Task: estimate the PBE result for CsScSeTe in Pmm2, #25.
Answer: volume 44.4 Å³ per atom

Task: estimate the PBE result for NiAs-type PtSn in P63/mmc.
Answer: volume 21.1 Å³ per atom
In experiments on it, the volume is 19.81 Å³/atom (diffraction).

Task: estimate the PET-MAD-S 1.6 (machine-learned potential) result for BaSnNCl in R3m, #160.
Answer: elastic constant C11 25.53 GPa, elastic constant C12 67.17 GPa, elastic constant C13 12.50 GPa, elastic constant C33 28.91 GPa and elastic constant C44 10.77 GPa

Q: What does LDA give for the indium gallium aluminum antimonide In2GaAlSb4 in Pmm2, #25 (ε_[010] = +1%, uniaxial)?
A: The volume is 31.0 Å³ per atom.

Q: What does PBEsol give for Pb4S2SeTe in Pmm2, #25 (remark: doubtful: the gap is so narrow that the bands may be inverted)?
A: The mean electron effective mass is 0.18 electron masses.

Q: What does PBE+D3(BJ) give for Sn2S3Se in Pm, #6?
A: The density is 4.921 g/cm³ and the mean distance to the nearest neighbour is 2.604 Å.

Task: estimate the PBE result for GaBP2 in P3m1, #156 (ε_[0001] = +1%, uniaxial).
Answer: lattice constant a 3.520 Å, lattice constant c 6.017 Å, density 3.664 g/cm³, mean distance to the nearest neighbour 2.097 Å, shortest distance from P to its first shell of neighbours 1.995 Å and longest distance from P to its first shell of neighbours 2.382 Å

Q: What does PBEsol give for GeHf3O8 in Immm, #71?
A: The mean electron effective mass is 0.53 electron masses.

Task: estimate the PBEsol result for MnCoNi6 intermetallic in P4/mmm, #123 (ε_[110] = -2%, uniaxial).
Answer: mean transverse strain 0.536 %

Q: What does PET-OMat-S (machine-learned potential) give for AgAuCu2In8 intermetallic in P422, #89?
A: The volume is 21.8 Å³ per atom.

Task: estimate the r²SCAN result for the lithium manganese oxide LiMn5O8 in R3m, #160.
Answer: net magnetic moment 1.43 μB per atom

Q: What does PET-OMAD-S+D3(BJ) (machine-learned potential) give for Ga4SbAs2P in P-42m, #111 (remark: without LO-TO splitting)?
A: The highest zone-center phonon frequency is 337 cm⁻¹.

Q: What does PBE give for the magnesium zinc oxide MgZn3O4 in Cm, #8 (+1.5% (001) biaxial strain)?
A: The lattice constant a is 12.14 Å, the lattice constant b is 3.342 Å, the lattice constant c is 5.628 Å, the density is 4.738 g/cm³, the mean distance to the nearest neighbour is 2.002 Å and the shortest distance from O to its first shell of neighbours is 1.993 Å.

Task: estimate the HSE06 result for W4S5Se3 in Pm (Pm order with 35% unlike pairs).
Answer: calculated band gap 1.40 eV

Q: What does PBE give for the lutetium cobalt boride LuCo3B2 in P6/mmm, #191?
A: The volume is 10.6 Å³ per atom.
Experimentally, it has a volume of 10.77 Å³/atom (diffraction).

Q: What does PBE give for the silver antimonide Ag3Sb in P-6m2, #187 (+2% (0001) biaxial strain)?
A: The calculated band gap is 0.00 eV.
Experimentally, unstrained Ag3Sb (phase not stated) has a band gap of 0 eV (metallic, no gap).

Task: estimate the PBEsol result for hcp Ag in P63/mmc (+1% uniaxial strain along [0001], other dimensions held).
Answer: density of states within about 0.2 eV of the Fermi level 0.297 states/eV per atom

Task: estimate the HSE06@PBE result for the magnesium cadmium selenide MgCdSe2 in R3m, #160.
Answer: calculated smallest direct gap 2.048 eV

Task: estimate the PBE result for the mercury bismuth chloride Hg2BiCl in R3m, #160 (P = 1.5 GPa) (remark: doubtful).
Answer: shortest distance from Cl to its first shell of neighbours 3.004 Å

Q: What does LDA give for the niobium titanium vanadium selenide Nb2TiVSe8 in C2/m, #12?
A: The net magnetic moment is 0.12 μB per atom.

Q: What does PBEsol give for β-BaZrP2O8?
A: The bulk modulus is 70 GPa.

Task: estimate the PBEsol result for LaSc intermetallic in P4/mmm, #123.
Answer: lowest optical phonon at the zone centre (negative if imaginary) 158.2 cm⁻¹

Task: estimate the RPBE result for Ti3Ta2Co4Cu intermetallic in P4mm, #99 (lattice fixed to that of Ti3Ta2Ru4Cu).
Answer: calculated band gap 0.00 eV

Task: estimate the PBE result for a sheet of GeSb2Se2Te2 (+1.5% biaxial strain in its plane).
Answer: mean electron effective mass 0.12 electron masses

Task: estimate the PBE0@PBE result for Sr2Ca2As2O in Cmm2 (-2% biaxial strain in the (100) plane).
Answer: calculated band gap 2.58 eV

Task: estimate the PBE result for the potassium gadolinium chromium oxide KGdCr2O6 in P4/mmm, #123 (-4.5% (001) biaxial strain).
Answer: volume 10.7 Å³ per atom

Q: What does r²SCAN give for SnSiO4 in Fmmm, #69 (remark: doubtful)?
A: The formation energy is -2.15 eV per atom.

Task: estimate the B3LYP result for SnSi2Ge3 in P3m1, #156 (ε_[0001] = -1%, uniaxial).
Answer: calculated band gap 0.96 eV

Task: estimate the PBE result for the strontium magnesium rhenium oxide Sr2MgReO6 in Fm-3m, #225.
Answer: volume 12.7 Å³ per atom
Experimentally, Sr2MgReO6 (I4/mmm) has a volume of 12.30 Å³/atom (diffraction).

Q: What does LAK give for Hf3SiO8 in Immm, #71 (-0.75% (100) biaxial strain)?
A: The hole mass (harmonic mean over directions) is 1.726 m_e, the energy relative to the unstrained cell is 1.976 meV/atom and the mean in-plane stress, positive in tension is -3.197 GPa.

Q: What does MACE-MPA-0 (machine-learned potential) give for TiCoGe2Si2 in R3m, #160?
A: The volume is 15.5 Å³ per atom.

Q: What does PBEsol give for NaBaZrBiO6 in P4/nmm, #129?
A: The calculated band gap is 1.25 eV.